1. MoNbN2 [Pmm2]: DFT (PBEsol) volumetric mass density 8.775 g cm⁻³, average nearest-neighbour interatomic distance 2.188 Å, lattice parameter a 2.836 Å, b-axis length 2.890 Å, unit cell dimension c 5.009 Å, average nearest-neighbor distance at the 6-coordinate Nb site 2.194 Å
2. Na2PO8Cl [P3], -1.5% strain applied along the [0001] axis: DFT (PBEsol) strain energy 0.070 meV atom⁻¹, uniaxial stress σ (positive in tension) -0.092 GPa
3. wurtzite InSb [P63mc], +0.8% strain applied along the [1-100] axis: PBE+D3 strain energy 0.348 meV atom⁻¹, uniaxial stress σ (positive in tension) 0.412 GPa
4. Co2PdPt [C2/m]: EAM (force field) volume per atom 13.0 Å³ per atom
5. SnIn4Ag5 [Cm], (010) plane strained biaxially by -2%: DFT (r2SCAN) volume per atom 21.4 Å³ per atom
6. YSc2N3 [I4/mmm], keeping the Sc2InN3 lattice: DFT (PBEsol) (remark: without LO-TO splitting) highest optical phonon frequency at Γ 604 cm-1
7. AlNbTiC [P-6m2], +2% strain applied along the [0001] axis: DFT (PBEsol) (remark: without LO-TO splitting) highest optical phonon frequency at Γ 658 cm-1
8. GaSc3C [Pm-3m]: DFT (PBE) formation energy -0.70 eV atom⁻¹
9. Cu2InAlO4 [P-3m1]: DFT (PBE) lattice parameter a 3.111 Å, unit cell dimension c 11.67 Å, volumetric mass density 5.654 g cm⁻³, average nearest-neighbour interatomic distance 1.920 Å, minimum distance from O to its nearest neighbors 1.863 Å, d_max from O to its first coordination shell 2.012 Å
10. TiS2 [P-3m1]: DFT-LDA volume per atom 17.2 Å³ per atom [experimental value: volume 19.14 Å³/atom (diffraction)]
11. Al3Ta2C4 [P63/mmc]: PET-OMAD-S (machine-learned potential) volume per atom 11.0 Å³ per atom
12. HfSe2, atomically thin sheet: PW91 conduction band minimum below the vacuum level 5.00 eV